With HSE06, we obtain for Nb4W2Si3Ge (Imma, no. 74) (remark: doubtful: it includes the strain energy of another functional's geometry) a formation energy from the elements of -0.50 eV per atom.
With r2SCAN, we obtain for ZrTe (P-6m2, no. 187) (+2.4% uniaxial strain parallel to [11-20]) an atomic volume of 24.5 Å³ per atom. Experiment gives unstrained ZrTe (P-6m2) a volume of 23.68 Å³/atom (diffraction).
Calculations on LaLi3Al2 (P6/mmm) (+0.5% uniaxial strain along [11-20]) with MACE-MPA-0 (machine-learned potential) yield an atomic volume of 20.7 Å³ per atom.
With BEEF-vdW, we obtain for Be4FeSi (F-43m) a hole effective mass m_h* harmonically averaged over directions of 1.697 m₀, a VRH shear modulus G of 151.6 GPa, an isotropic Young's modulus in the Voigt–Reuss–Hill (VRH) scheme of 353.0 GPa, an elastic stiffness coefficient c11 of 412.9 GPa and an elastic stiffness coefficient c12 of 56.31 GPa.